How well do first-principles methods describe beta-Ga2O3?

### Formation energy
| source | value | notes |
|---|---|---|
| DFT-LDA | -2.14 eV/atom | calculated |
| rVV10 | -1.959 eV/atom | calculated |
| DFT (PBEsol) | -1.94 eV/atom | calculated |
| revTPSS | -1.88 eV/atom | calculated |
| DFT (PBE) | -1.822 eV/atom | calculated |
| optB88-vdW | -2.023 eV/atom | calculated |
| HSE06 hybrid DFT | -1.958 eV/atom | calculated |
| vdW-DF-cx | -1.948 eV/atom | calculated |
| WC | -1.998 eV/atom | calculated |
| r2SCAN+D4 | -2.14 eV/atom | calculated |
| r2SCAN meta-GGA | -2.087 eV/atom | calculated |
| rev-vdW-DF2 | -1.964 eV/atom | calculated |
| PBE0 | -1.973 eV/atom | calculated |
| HSE06+D3 | -2.023 eV/atom | calculated |
| experiment | -1080 kJ/mol, or -2.24 eV/atom | formation enthalpy, 298 K |
| experiment | -1083.5 kJ/mol, or -2.2459 eV/atom | formation enthalpy, 298 K |

### Direct gap
| source | value | notes |
|---|---|---|
| EV93 | 2.82 eV | calculated |
| G0W0@r2SCAN | 4.92 eV | calculated |
| PBEsol-1/2, on the r2SCAN structure | 4.68 eV | calculated |
| LAK, on the r2SCAN structure | 3.30 eV | calculated |
| r2SCAN meta-GGA | 3.04 eV | calculated |
| GW (G0W0@r2SCAN) | 4.58 eV | calculated |
| DFT (PBE) | 2.22 eV | calculated |
| rSCAN | 2.60 eV | calculated |
| GW (G0W0@PBE) | 4.11 eV | calculated |
| mBJ | 4.55 eV | calculated |
| mTASK, on the r2SCAN structure | 4.18 eV | calculated |
| HSE06 hybrid DFT | 4.20 eV | calculated |
| PBE0 | 4.90 eV | calculated |
| DFT-LDA | 2.24 eV | calculated |
| experiment | 4.9 eV | smallest direct gap, β, ARPES |
| experiment | 4.76 eV | smallest direct gap, β, monoclinic |

### Cohesive energy
| source | value | notes |
|---|---|---|
| RPA, on the r2SCAN structure | 4.71 eV/atom | calculated |
| diffusion Monte Carlo, on the r2SCAN structure | 5.2 eV/atom | calculated |
| r2SCAN+rVV10 | 5.07 eV/atom | calculated |
| r2SCAN meta-GGA | 4.93 eV/atom | calculated |
| the RPA on formation and cohesion (on r2SCAN's orbitals) | 4.71 eV/atom | calculated |
| DFT (PBE) | 4.75 eV/atom | calculated |
| experiment | 4.9031 eV per atom | β, monoclinic, 0 K |

### Shear modulus
| source | value | notes |
|---|---|---|
| rVV10 | 67.3 GPa | calculated |
| MS2 | 73.4 GPa | calculated |
| DFT (PBEsol) | 72.68 GPa | calculated |
| r2SCAN+D3 | 80.3 GPa | calculated |
| GFN1-xTB (tight binding) | 29.38 GPa | calculated |
| DFT (PBE) | 68.8 GPa | calculated |
| revPBE+D3 | 70.4 GPa | calculated |
| vdW-DF3-opt2 | 71 GPa | calculated |
| vdW-DF-cx | 71 GPa | calculated |
| PBE0 | 79.9 GPa | calculated |
| BEEF-vdW | 67.7 GPa | calculated |
| r2SCAN meta-GGA | 80 GPa | calculated |
| DFT-LDA | 77.6 GPa | calculated |
| HSE06 hybrid DFT | 79.7 GPa | calculated |
| experiment | 88 GPa | β, single crystal |
| experiment | 79.9 GPa | single crystal, resonant ultrasound spectroscopy |

### Volume
| source | value | notes |
|---|---|---|
| SevenNet-l3i5+D3(BJ) (machine-learned potential) | 10.76 Å³/atom | calculated |
| r2SCAN meta-GGA | 10.5 Å³/atom | calculated |
| revTPSS | 10.74 Å³/atom | calculated |
| revPBE+D3(BJ) | 10.88 Å³/atom | calculated |
| PET-OMat (a learned potential that was trained on PBE), at its own relaxed structure and not DFT's | 11 Å³/atom | calculated |
| DFT-LDA | 10.32 Å³/atom | calculated |
| vdW-DF3-opt2 | 10.75 Å³/atom | calculated |
| r2SCAN+D3 | 10.42 Å³/atom | calculated |
| PBE+D3 | 10.76 Å³/atom | calculated |
| HSE06 hybrid DFT | 10.53 Å³/atom | calculated |
| PBEsol, at 300 K with vibrations, on the crystal relaxed again in that | 10.66 Å³/atom | calculated |
| revPBE+D3 | 10.78 Å³/atom | calculated |
| DFT (PBE) | 10.97 Å³/atom | calculated |
| PET-OMAD-S+D3(BJ) (machine-learned potential) | 10.41 Å³/atom | calculated |
| experiment | 10.44 Å³/atom | 273 K, diffraction |

### Young's modulus
| source | value | notes |
|---|---|---|
| r2SCAN meta-GGA | 208 GPa | calculated |
| SCAN | 214 GPa | calculated |
| vdW-DF2 | 165 GPa | calculated |
| r2SCAN+rVV10 | 210 GPa | calculated |
| optB88-vdW | 185 GPa | calculated |
| HSE06+D3 | 214 GPa | calculated |
| DFT (PBEsol) | 190.7 GPa | calculated |
| DFT (PBE) | 180 GPa | calculated |
| PBE+D3 | 185 GPa | calculated |
| DFT-LDA | 204 GPa | calculated |
| MS2 | 193 GPa | calculated |
| PBE0 | 209 GPa | calculated |
| HSE06 hybrid DFT | 208 GPa | calculated |
| rev-vdW-DF2 | 185 GPa | calculated |
| experiment | 228 GPa | β, single crystal |
| experiment | 261 GPa | β, single crystal, thin suspended crystal, nanomechanical resonator |
| experiment | 209.3 GPa | single crystal, resonant ultrasound spectroscopy |